Calculated properties

* CaHoPd2 [Fm-3m], under biaxial strain of -1.5% in the (001) plane: PBE (remark: not the ground state; doubtful) density of states at the Fermi level 7.615 states/eV per atom
* lead sesquioxide [Cmcm], +2% [100] uniaxial strain: PBEsol longest distance from Pb to its first shell of neighbours 2.908 Å, mean transverse strain -0.468 %
* molybdenum trioxide, ultrathin sheet, in-plane strain: +2.4%, biaxial: PBEsol ionization energy 8.61 eV
* L10 CuNi, uniaxial [100] strain of +3%, laterally clamped: MEAM (force field) energy relative to the unstrained cell 8.119 meV/atom, uniaxial stress, positive in tension 7.229 GPa
* Ag5CuSn2 [Pmm2], under biaxial strain of -3% in the (100) plane: PBE energy relative to the unstrained cell 11.46 meV/atom, mean in-plane stress, positive in tension -3.530 GPa
* indium oxide [Pnma]: r2SCAN volume 11.9 Å³/atom; vs lab value: In2O3 (R-3c): volume 12.61 Å³/atom (diffraction)
* Sr2TiPbO6 [Amm2], external pressure of 9 GPa: PBE calculated band gap 1.13 eV
* manganese gallate [Fd-3m]: PBE mean electron effective mass 0.26 m_e
* Ta3W5 [Pmmm]: EAM (force field) (remark: without LO-TO splitting) highest zone-center phonon frequency 211 cm-1
* Hf3V2N5 [R-3m], +2% biaxial strain in the (0001) plane: rev-vdW-DF2 calculated band gap 0.00 eV
* Pd4Ag5Sn3 [P3m1]: PBEsol volume 17.0 Å³/atom
* Au2GeS3 [Fdd2]: LDA mean electron effective mass 0.38 m_e
* rock-salt scandium bismuthide: PBE elastic constant C44 20.52 GPa
* Al2BN3 [P3m1], external pressure of 6 GPa: vdW-DF-cx (remark: doubtful) mean electron effective mass 0.56 m_e
* K2TaNbO6 [P4mm], under biaxial strain of -1% in the (001) plane: SevenNet-l3i5 (machine-learned potential) volume 13.3 Å³/atom
* ZrSn3Se5Te3 [P3m1]: PET-OMAD-S (machine-learned potential) (remark: doubtful: it includes the strain energy of another functional's geometry) formation energy -0.48 eV/atom
* Mo6NiS8 [R-3]: PBEsol (remark: doubtful) density of states within about 0.4 eV of the Fermi level 0.674 states/eV per atom, spin polarisation near the Fermi level -15.72 %
* Cu2In2S3Se [C2], -0.5% [010] uniaxial strain: PBEsol volume 21.5 Å³/atom
* InAlP2 [F-43m]: PBE+D3(BJ) volume 23.1 Å³/atom
* Al2AsSb [P3m1]: LDA transverse speed of sound in a polycrystal 2.935 km/s, elastic Debye temperature 331.1 K
* NaCl-type indium monotelluride: PBE density of states within about 0.2 eV of the Fermi level 0.507 states/eV per atom, mean Fermi velocity 9.168 10⁵ m/s
* sulfur [P3_121]: GW (G₀W₀@PBE) calculated smallest direct gap 4.396 eV
* HfZrTiSiO8 [P2], +2% biaxial strain in the (100) plane: PBE calculated smallest direct gap 2.627 eV
* Ga2AlSb3 [P3m1]: HSE06@PBE calculated band gap 0.89 eV